Calculated properties

W [Ibam] | GFN1-xTB (tight binding) | average volume per atom 17.7 Å3/atom [expt.: W (Im-3m): volume = 15.85 Å³/atom (diffraction)]
La4 Mg1 N2 Ti2 Zn1 [I4/mmm] | r2SCAN meta-GGA | average volume per atom 23.1 Å3/atom
KAg3TiSe4 [P-43m] | GAM | average volume per atom 32.0 Å3/atom
Mn2RhIn [F-43m] | r²SCAN+rVV10 (remark: not the ground state) | average volume per atom 15.7 Å3/atom
PbZnSnTe3 [Imm2] | r2SCAN meta-GGA | average volume per atom 30.4 Å3/atom
Co4 Fe1 Ru3 [Im-3m] | SCAN+rVV10 | average volume per atom 12.4 Å3/atom
Cu2 Ge1 La6 Se14 Si1 [P3], uniaxial [1-100] strain of -1.2% | r2SCAN meta-GGA | average volume per atom 25.7 Å3/atom
In1 Y2 Zn1 [P4/mmm] | HSE06 hybrid DFT | average volume per atom 24.7 Å3/atom
A15 Cr | vdW-DF3-opt2 | average volume per atom 11.4 Å3/atom [expt.: Cr (Im-3m): volume = 11.99 Å³/atom (diffraction)]
Ba1 C2 Fe2 [I4/mmm], (001)-plane biaxial strain: -1.5% | r2SCAN meta-GGA | average volume per atom 13.5 Å3/atom
C1 Li1 Lu1 [F-43m] | PET-OMAD-S+D3(BJ) (machine-learned potential) | average volume per atom 13.1 Å3/atom
K6 O2 S1 [P-31m] | PBEsol0 | average volume per atom 29.7 Å3/atom
Ga1 In1 N4 Sc2 [P4mm] | r2SCAN meta-GGA | average volume per atom 11.4 Å3/atom
Cl4 Cu1 Ga1 [I-4], (001)-plane biaxial strain: +1% | r2SCAN meta-GGA | average volume per atom 25.5 Å3/atom [expt.: unstrained Cl4 Cu1 Ga1 (P-42c): volume = 24.90 Å³/atom (288 K, diffraction)]
Ge1 O4 Sr2 [I4/mmm], (001)-plane biaxial strain: +0.5% | rigid-ion Morse (force field) | average volume per atom 13.2 Å3/atom
Al5N2P2As [R3m] | HSE03 | average volume per atom 16.5 Å3/atom
Ca4 N1 Sb1 Te1 [Cmcm] | r²SCAN+rVV10 | average volume per atom 25.7 Å3/atom
BaLaZnIn3 [P3m1] | r2SCAN meta-GGA | average volume per atom 30.0 Å3/atom
Pb1 Sb4 Sn2 Zn1 [I-4], at 4.5 GPa | HSE06 hybrid DFT | average volume per atom 32.9 Å3/atom
Si1 V5 [Cmmm] | DFT (PBEsol) | average volume per atom 12.8 Å3/atom
rhombohedral AgSbTe2 | r2SCAN meta-GGA | average volume per atom 28.3 Å3/atom [expt.: AgSbTe2 (P4/mmm): volume = 27.91 Å³/atom (293 K, diffraction)]
Na3Br2Cl [Cmcm] | r2SCAN meta-GGA | average volume per atom 25.0 Å3/atom
Fe1 Ru3 Sc4 [Im-3m] | MS0 (remark: doubtful) | average volume per atom 16.8 Å3/atom
Hf2 In1 N1 [P63/mmc] | revTPSS | average volume per atom 16.5 Å3/atom